{"formula": "Cd5Hg2STe6", "sg": "Cm, No. 8", "case": "biaxially strained by +1.2% in the (001) plane", "xc": "r2SCAN", "strain energy [meV per atom]": 1.385, "direction-averaged in-plane stress σip (positive for tension) [GPa]": 0.603}
{"formula": "BaSBr", "sg": "Immm, No. 71", "xc": "HSE06", "lattice parameter a [Å]": 4.510, "cell length b [Å]": 6.259, "c-axis lattice parameter [Å]": 15.16, "theoretical density [g/cm^3]": 3.870, "mean distance to the closest neighbouring atom [Å]": 2.863}
{"formula": "C2H6Cl5SeTa", "sg": "Cmc21", "xc": "r²SCAN+D3(BJ)", "formation enthalpy [eV per atom]": -0.78}
{"formula": "Ni2Ga2Se5", "sg": "P-3m1", "xc": "LDA", "lowest zone-center optical phonon frequency (negative if imaginary) [cm⁻¹]": 30.67}
{"formula": "triclinic magnesium pyrovanadate", "case": "biaxially strained by -3% in the (001) plane", "xc": "PBEsol", "remark": "doubtful", "hole effective mass (harmonic mean over directions) [m₀]": 2.759}
{"formula": "CuScS2", "sg": "I-42d, No. 122", "lab value": "CuScS2 (P3m1): volume = 18.40 Å³/atom (diffraction)", "xc": "PBEsol", "mean atomic volume [A^3/atom]": 20.3}
{"formula": "PtAuO2", "sg": "P2/m, No. 10", "case": "uniaxial [001] strain of -3%", "xc": "r2SCAN", "DOS within ~0.2 eV of EF [states/eV per atom]": 0.361, "strain energy [meV per atom]": 5.948, "σ (uniaxial, tension positive) [GPa]": -3.993}
{"formula": "CaZrPI", "sg": "R3m, No. 160", "xc": "MS0", "remark": "doubtful: the average over energy may be far from the value at the Fermi level itself, and can even change the other way", "DOS within ~0.2 eV of EF [states/eV per atom]": 0.429}
{"formula": "C2H6Hg", "sg": "P21/c, No. 14", "case": "at a pressure of 1.5 GPa", "xc": "rVV10", "conduction-band effective mass [m₀]": 0.77}
{"formula": "MoP", "sg": "P-6m2", "case": "-1% biaxial strain in the (11-20) plane", "lab value": "unstrained MoP (P-6m2): volume = 14.35 Å³/atom (diffraction)", "xc": "PET-MAD-S 1.6 (machine-learned potential)", "mean atomic volume [A^3/atom]": 14.2}
{"formula": "La2Mn2Al2C", "sg": "C2/m, No. 12", "case": "opposite spins on successive (010) layers", "xc": "BEEF-vdW", "net spin moment [μB/atom]": 0.00}
{"formula": "Cd4SnSe5", "sg": "I-4, No. 82", "xc": "MACE-MPA-0 (machine-learned potential)", "second-order elastic constant C44 [GPa]": 4.24, "ν_VRH": 0.440, "longitudinal acoustic velocity (polycrystalline average) [km/s]": 2.915, "speed of sound (shear waves, polycrystal) [km/s]": 0.951, "Debye temperature derived from elastic moduli [K]": 101.5}
{"formula": "GaIn3AlN5", "sg": "Imm2, No. 44", "xc": "HSE06", "conduction-band effective mass [m₀]": 0.14}
{"formula": "RuPt2AgCu4", "sg": "R-3m, No. 166", "case": "biaxially strained by +1% in the (11-20) plane", "xc": "PET-OMat-S (machine-learned potential)", "mean atomic volume [A^3/atom]": 13.9}
{"formula": "Cr3Pt5", "sg": "P4/mmm", "xc": "PBEsol+DMFT", "largest persistent d-electron local moment in the paramagnet [Bohr magnetons]": 3.383, "largest instantaneous d-electron local moment [Bohr magnetons]": 3.653}
{"formula": "zirconium(IV) oxide", "sg": "Pbcn, No. 60", "lab value": "ZrO2 (P21/c): volume = 11.73 Å³/atom (298 K, diffraction)", "xc": "MACE-MPA-0 (machine-learned potential)", "mean atomic volume [A^3/atom]": 13.0}